tetragonal AuPt2Zn (space group I-4m2), under biaxial strain of -2% in the (001) plane by rVV10 -> density of states within about 0.2 eV of the Fermi level 0.680 states/eV per atom, mean Fermi velocity 3.909 10⁵ m/s
monoclinic Sn5GeSiC3 (space group Cm) by r²SCAN -> formation energy 0.68 eV per atom
CsCl-type MgSc by r²SCAN -> lattice constant a 3.597 Å, density 2.471 g/cm³, mean distance to the nearest neighbour 3.115 Å, mean distance from Mg to its 8 nearest neighbours 3.115 Å; vs measured: a = 3.597 Å (experiment quoted from Pearson's Handbook)
tetragonal Cs2HgGeSe4 (space group I-42m) by r²SCAN50+SOC -> calculated band gap 4.73 eV
RhClI2 (space group C2/m) by r²SCAN+D3(BJ)-ATM (remark: doubtful) -> mean electronic relative permittivity 6.712, long-wavelength refractive index (mean over directions) 2.591
Ti2RuAgAl2 (space group P-6m2) by r²SCAN -> volume 15.4 Å³ per atom
trigonal NaLiBe2Sb2 (space group P-3m1) by PBEsol -> elastic Debye temperature 298.5 K
tetragonal Al3N2As (space group I-4m2) by LDA -> calculated band gap 0.00 eV
tetragonal RbKCa2Sb2 (space group P4mm) by PET-OMat-S (machine-learned potential) -> volume 40.7 Å³ per atom
trigonal TaVCN (space group P-3m1) by GAM -> volume 10.1 Å³ per atom
orthorhombic Li2CdSiSe2Te2 (space group Fmm2) by r²SCAN -> lowest optical phonon at the zone centre (negative if imaginary) 44.46 cm⁻¹
InGa2B2As5 (space group R3m) by PBEsol -> formation energy 0.09 eV per atom
monoclinic In4BP3Sb2 (space group Cm) by HSEsol -> electron effective mass 0.27 electron masses
hexagonal Y3RhAl3Sn2 (space group P-62m) by PBEsol -> bulk modulus 88 GPa
Sn4GeSe5 (space group R-3m) by GAM -> volume 29.4 Å³ per atom
rhombohedral ordered Mg0.5Cd0.5Se (space group R3m) by DD-PBE0+SOC -> calculated band gap 2.40 eV